* Ga$_{5}$AlP$_{3}$As$_{3}$ in Cm: HSE06@PBE calculated band gap 1.87 eV
* TiNiSi$_{2}$ in P4/mmm, +1% biaxial strain in the (001) plane: DFT-PBE calculated band gap 0.00 eV
* PbFCl-type bismuth(III) oxybromide, +2.4% biaxial strain in the (001) plane: GW (G0W0 from LDA) calculated band gap 2.98 eV; vs experiment: unstrained BiOBr (P4/nmm): optical gap 2.64 eV (powder, indirect, diffuse reflectance Tauc plot)
* gallium monotelluride (GaTe), freestanding sheet, +3% biaxial strain in its plane: DFT-PBEsol calculated band gap 1.21 eV
* B1 cerium monosulfide, on the lattice of LaS: DFT-PBE calculated band gap 0.00 eV; vs experiment: unstrained CeS (cubic, Fm-3m): band gap 0 eV (metallic, no gap)
* SrHgPI in Pmm2: r2SCAN+D3(BJ)-ATM calculated band gap 1.13 eV
* ReMnPt$_{4}$Ga$_{2}$ in R$\bar{3}$m: DFT-PBEsol calculated band gap 0.00 eV
* Cd$_{5}$Hg$_{2}$SeTe$_{6}$ in Imm2: DFT-HSE06 calculated band gap 0.94 eV
* ordered Sc$_{0.375}$In$_{0.25}$Al$_{0.375}$N in C2/m, C2/m order with 33% unlike pairs: revPBE calculated band gap 1.25 eV
* SrMg$_{2}$Bi$_{2}$ in P$\bar{3}$m1: PBE0@PBE calculated band gap 1.62 eV
* GeSSe, freestanding sheet, -1.6% biaxial strain in its plane: DFT-HSE06 (remark: doubtful: the step to a band edge, which was taken from another method's bands, may not hold here) calculated band gap 0.53 eV
* ZnSnPBi in Pmm2: DFT-r2SCAN calculated band gap 0.00 eV
* copper silver sulfide (AgCuS) in Cmcm: DFT-HSE06 (remark: doubtful: the step to a band edge, which was taken from another method's bands, may not hold here) calculated band gap 0.99 eV; vs experiment: AgCuS (room-temperature orthorhombic (beta), Cmc21): band gap 1.25 eV (powder, 300 K, diffuse reflectance)
* Fe$_{4}$Co$_{3}$Mn in Cmmm: DFT-r2SCAN calculated band gap 0.00 eV
* Sr2TiSnO6 in I4/m, +1.2% biaxial strain in the (001) plane: DFT-r2SCAN calculated band gap 3.17 eV
* ordered Zn$_{0.5}$Hg$_{0.5}$Se$_{0.75}$Te$_{0.25}$ in Pm, at 4 GPa: DFT-PBEsol calculated band gap 0.00 eV
* dicesium oxide (Cs$_{2}$O) in R$\bar{3}$m, +3% uniaxial strain along [1-100]: HSE06@PBE calculated band gap 1.78 eV; vs experiment: unstrained Cs2O (R-3m): band gap 1.65 eV (powder, 4.2 K, optical absorption)
* GaAl$_{2}$P$_{3}$ in Imm2: HSE06@PBE calculated band gap 2.35 eV
* BiSbTe3 in P3m1, at 2 GPa: rev-vdW-DF2 (remark: doubtful: the gap is so narrow that the bands may be crossed or inverted) calculated band gap 0.05 eV
* ordered Ga$_{0.75}$Al$_{0.25}$P in Cm, -1% biaxial strain in the (010) plane: PBEsol+D3(BJ) calculated band gap 1.36 eV
* BiSc$_{5}$Se$_{2}$Te$_{7}$, freestanding sheet: DFT-HSE06 calculated band gap 1.51 eV
* NiCu in P$\bar{6}$m2, -3% biaxial strain in the (0001) plane, other dimensions held: DFT-PBE (remark: doubtful) calculated band gap 0.00 eV
* SrPbO$_{2}$ in P4/mmm: DFT-PBE calculated band gap 0.37 eV
* orthorhombic tridymite (silicon(IV) oxide) in C222$_{1}$, +3.38% shear strain between [001] and [010]: DFT-PBEsol calculated band gap 5.43 eV; vs experiment: unstrained SiO2 (amorphous, fused silica): band gap 9.0 eV (298 K)